Simulation summary

GGA-PBEsol predicts that YInSc5N7 (space group #8) has a theoretical energy band gap of 0.37 eV.
HSE06@PBE predicts that Mg3H2Cl4 (space group #139) has a theoretical energy band gap of 4.98 eV.
GGA-PBE predicts that the (111) surface of PtCu3 (space group Pm-3m) (4.3 Å film) has a theoretical energy band gap of 0.00 eV. In the lab, bulk PtCu3 (ordered L1_2, Pm-3m) shows a band gap of 0 eV (metallic, no gap).
LAK gives SnSi3 (space group P3m1) a theoretical energy band gap of 0.47 eV.
HSE06 hybrid DFT gives a (110)-oriented slab of AlN (slab thickness of about 11 Å) a theoretical energy band gap of 3.85 eV.
revPBE predicts that α-LiGaO2 has a theoretical energy band gap of 3.66 eV. In experiments on LiGaO2 (Pna21), the band gap is 5.6 eV (powder, optical band gap).
HSE06 hybrid DFT gives Cs2Ag2I3Cl3 (space group #42) a theoretical energy band gap of 0.47 eV.
DFT-LDA predicts that a sheet of Mo2V2Se3Te5 (space group Pm) (1 layer) has a theoretical energy band gap of 0.00 eV.